Simulation summary

compound & space group & case & expt. & method & theoretical smallest direct gap [eV] \\
\hline
RaAgPoF(100) surface & P4/nmm & 9.4 Å thick film & - & HSE06 hybrid DFT & 1.292 \\
Ga₃Al₂P₄Sb(112̄0) surface & R3m & 5.9 Å thick film & - & HSE06 hybrid DFT & 0.746 \\
HgSnSe(112̄0) surface & P3m1 & 8.3 Å thick film & - & DFT-LDA & 1.330 \\
SrW2O6 & C2/m & (010) surface, 4.4 Å film & - & r2SCAN+rVV10 & 3.168 \\
WSSe & Pnnm & - & WSSe (alloy, P63/mmc): optical gap = 1.77 eV (1 layer, micro-photoluminescence peak) & sX-LDA & 1.573 \\
Cu₂MoSe₄ & I4̄2m & 2D form, 2 ML & - & HSE12s & 2.020 \\
Mg₂Zn₃S₄Te(112̄0) surface & R3m & 3.9 Å thick film & - & HSE12+SOC & 3.733 \\
WMoSeTe3 & Pmn21 & - & - & rVV10 & 0.812 \\
HgGeSe(010) surface & P2₁/m & 5.9 Å thick film & - & HSE06 hybrid DFT & 1.553 \\
RbLiWO4 & I-4 & (100) surface, 8.6 Å film & - & r2SCAN meta-GGA & 4.973 \\
ScBiO₃(100) surface & Pnma & 11.7 Å thick film & - & HSE06 hybrid DFT & 3.601 \\
BaTiF₆ & - & (112̄0)-cut slab, roughly 7 Å in thickness, outermost F sites occupied by Br & - & N12-SX & 3.198 \\
MgHg₂SeTe₂(010) surface & Cm & 4.5 Å thick film & - & HISS+SOC & 2.675 \\
MgCd₄Se₅ & - & (010)-cut slab, around 9 Å thick, {110} surface in the parent cubic setting, substitutional Te on the outermost Se sites & - & HSE06 hybrid DFT & 2.247 \\
Sc2MoO6 & P42/mnm & (001) surface, 4.6 Å film & - & HSE06 hybrid DFT & 3.404 \\
RbKNaSb(110) surface & F4̄3m & 5.8 Å thick film & - & r2SCAN meta-GGA & 0.402 \\